Calculated properties

Task: estimate the DFT (r2SCAN) result for NbTaHf10Si20As4 in P-1, triclinic.
Answer: shear modulus G 100 GPa and Young modulus 243 GPa

Task: estimate the r2SCAN+rVV10 result for GaZn3NaS5 in P213, cubic.
Answer: Wulff-shape surface energy Σγ_hkl A_hkl/ΣA_hkl 0.52 J m⁻², area fraction of the dominant facet family in the Wulff shape 100 %, flatness of the equilibrium crystal shape 1, elongation of the Wulff shape 1, sphericity of the Wulff shape 0.90 and energy of formation for a particle 5 nanometres in size -0.901 eV/atom

Q: What does HSE06+D3 give for Cs2MgGeTe2Se2 in C2?
A: The volume per atom is 35.8 A^3/atom.

Q: What does r2SCAN+rVV10 give for Ba5Ge5N2 in Imm2?
A: The magnetization M is 0.00 μ_B/atom.

Task: estimate the r2SCAN+U result for CuVO3 in C2/m.
Answer: magnetization M 0.00 μ_B/atom

Q: What does DFT (r2SCAN) give for ZnBe4O5 in Imm2?
A: The magnetization M is 0.00 μ_B/atom.

Q: What does hybrid DFT (HSE06) give for NbBa3K3O7 in R3, rhombohedral?
A: The volume per atom is 18.7 A^3/atom.

In experiments on SnO2 (P42/mnm), the volume is 11.92 Å³/atom (diffraction).
Q: What does r2SCAN+rVV10 give for SnO2 in Pbcn?
A: The volume per atom is 11.9 A^3/atom.

Task: estimate the r2SCAN, Reuss's bound at 300 K result for Hf7Ca2O16 in R-3, rhombohedral.
Answer: B_R (300 K, r2SCAN) 188.2 GPa

Q: What does DFT (r2SCAN) give for a neutral O vacancy in LiTiO(AsO4) (lithium titanyl arsenate) in Pnma, orthorhombic?
A: The total magnetic moment difference (cell with one vacancy minus perfect cell) is 0.00 Bohr magnetons.

Task: estimate the hybrid DFT (HSE06) result for Ti3La2O9 in P2/m, monoclinic.
Answer: calculated band gap E_g 3.32 eV

Q: What does r2SCAN+rVV10 give for Mg3SiTe in R-3m, rhombohedral?
A: The B_0 is 32 GPa.

Q: What does r2SCAN+U give for V2Ba3O7 in I4/mmm, tetragonal?
A: The B_0 is 116 GPa.

Q: What does r2SCANh give for W24N47H in C2, monoclinic?
A: The formation enthalpy is -0.21 eV/atom.

Task: estimate the DFT (r2SCAN) result for MnCoSr2Si2O10 in P21, monoclinic.
Answer: surface oxygen vacancy formation energy 1.11 eV

Q: What does DD-RSH-CAM with spin-orbit coupling give for WZn4N4Te in I-4, tetragonal?
A: The calculated band gap E_g is 2.84 eV.

Task: estimate the r2SCAN+U result for MnMg7O8 in Fm-3m, cubic.
Answer: shear modulus G 123 GPa and Young modulus 295 GPa

Q: What does DFT (r2SCAN) give for Pt3W3C2 in P-6m2, hexagonal (ISPIN = 1)?
A: The volume per atom is 13.0 A^3/atom.

Q: What does r2SCAN+U give for BaNiO3 in R-3m?
A: The mass per unit volume is 6.38 g/cm³ and the DOS at the Fermi level is 0.523 per eV per atom.

Task: estimate the DFT (r2SCAN) result for Re3BC in Cmcm.
Answer: mass per unit volume 17.37 g/cm³, energy above the convex hull of competing phases 323 meV/atom, E_coh 7.06 eV/atom and DOS at the Fermi level 0.51 per eV per atom

Q: What does DFT (r2SCAN) give for Ba2ThO4 in Pbam?
A: The shear modulus G is 39 GPa and the Young modulus is 102 GPa.

Q: What does r2SCAN+U+rVV10 give for Ni(BF4)F in P4/n?
A: The shear modulus G is 37 GPa and the Young modulus is 92 GPa.

Task: estimate the r2SCAN+rVV10 result for the (101) surface of La4YON4 in C2/m.
Answer: surface formation energy 1.00 J m⁻²

Task: estimate the DFT (r2SCAN) result for a neutral In vacancy in AlInRhZr7 in P4mm, tetragonal (μ_In at the In-rich limit).
Answer: defect formation energy 2.00 eV